Simulation summary

MnFeNiGa (space group #216), at 2.5 gigapascals by SCAN → volume per atom 11.4 Å³/atom
BaAu2SnTe2Se2 (space group #5) by HSE06 hybrid DFT → volume per atom 33.1 Å³/atom
LaMnSbO6 (space group #149), biaxially strained by -3% in the (10-10) plane by MACE-MPA-0 (machine-learned potential) → volume per atom 13.0 Å³/atom
alpha-VIr (space group #65), -1% [100] uniaxial strain by DFT (PBEsol) → volume per atom 13.3 Å³/atom; vs measured: unstrained VIr (Cmmm): volume 13.67 Å³/atom (diffraction)
Ba2HgO2Cl2 (space group #12) by r2SCAN meta-GGA → volume per atom 24.9 Å³/atom
In4GeBi2S (space group #121) by r2SCAN meta-GGA → volume per atom 33.0 Å³/atom
CaAuLi (space group Imm2), at 1.5 GPa by r2SCAN meta-GGA → volume per atom 21.2 Å³/atom
TaRuSb (space group F-43m) by r2SCAN meta-GGA → volume per atom 19.5 Å³/atom